LaRuBiO$_{6}$ in P312, trigonal / OFR2 / magnetization M 0.22 μB/atom
CuInSe2 in Pm, at 0.5 GPa / rVV10 / V/N 23.9 A^3/atom [measured: CuInSe2 (I-42d) at ambient pressure: volume = 24.30 Å³/atom (293 K, diffraction)]
La$_{2}$PtGe$_{3}$ in Pmm2, orthorhombic / HSE / calculated band gap 0.00 eV
LuAl in Pm-3m / GGA-PBEsol / bulk modulus K 73 GPa
Li$_{2}$CdI$_{4}$ in P$\bar{4}$2m, tetragonal / r²SCAN / a 6.449 angstrom / cell parameter along the c axis 6.264 angstrom / density 4.040 g/cm^3 / average nearest-neighbour interatomic distance 2.782 angstrom / min. I–1NN distance 2.775 angstrom / maximum distance from I to its first-shell neighbors 2.819 angstrom
SnSi3 in R3m / MS-PBEl / V/N 23.7 A^3/atom
ordered Al$_{0.5}$Ga$_{0.5}$N in P3m1, trigonal, 1/1 superlattice / GGA-PBEsol / V/N 10.9 A^3/atom
AgCuZn$_{2}$ in P6$_{3}$/mmc, hexagonal / PET-MAD-S 1.6 (machine-learned potential) / C$_{44}$ 18.58 GPa / polycrystalline Poisson's ratio ν (Hill average) 0.422